Calculated properties

PtCo3Al (Imm2), on the lattice of PtCu3Al by r2SCAN → longitudinal wave velocity of the polycrystalline aggregate 4.825 km/s, S-wave velocity of the polycrystalline material 2.377 km/s, Debye temperature from elastic constants 340.3 K
NbCu₇ (Fm3̄m) by MACE-MPA-0 (machine-learned potential) → longitudinal wave velocity of the polycrystalline aggregate 4.779 km/s, S-wave velocity of the polycrystalline material 2.265 km/s, Debye temperature from elastic constants 321.9 K
TaNiCo₄ (F4̄3m) by r2SCAN (remark: doubtful) → longitudinal wave velocity of the polycrystalline aggregate 5.392 km/s, S-wave velocity of the polycrystalline material 2.705 km/s, Debye temperature from elastic constants 395.6 K
CuHf (Pm3̄m) by PET-OMat-S (machine-learned potential) → longitudinal wave velocity of the polycrystalline aggregate 3.700 km/s, S-wave velocity of the polycrystalline material 1.563 km/s, Debye temperature from elastic constants 205.0 K
MgTi3C (Pm-3m) by PET-MAD-S 1.6 (machine-learned potential) → longitudinal wave velocity of the polycrystalline aggregate 8.458 km/s, S-wave velocity of the polycrystalline material 4.823 km/s, Debye temperature from elastic constants 642.4 K
TaCo4Au (F-43m) by EAM (force field) → longitudinal wave velocity of the polycrystalline aggregate 4.579 km/s, S-wave velocity of the polycrystalline material 2.214 km/s, Debye temperature from elastic constants 314.1 K
TaCo₇ (Fm3̄m) by EAM (force field) → longitudinal wave velocity of the polycrystalline aggregate 5.156 km/s, S-wave velocity of the polycrystalline material 2.567 km/s, Debye temperature from elastic constants 375.7 K
Cu (Fm-3m) by GFN1-xTB (tight binding) → longitudinal wave velocity of the polycrystalline aggregate 3.576 km/s, S-wave velocity of the polycrystalline material 1.552 km/s, Debye temperature from elastic constants 216.8 K; vs experimental value: longitudinal speed of sound = 4800 m/s (298 K, approximate typical value), transverse speed of sound = 2.325 km/s (polycrystal, 295 K), Debye temperature = 344 K (fcc)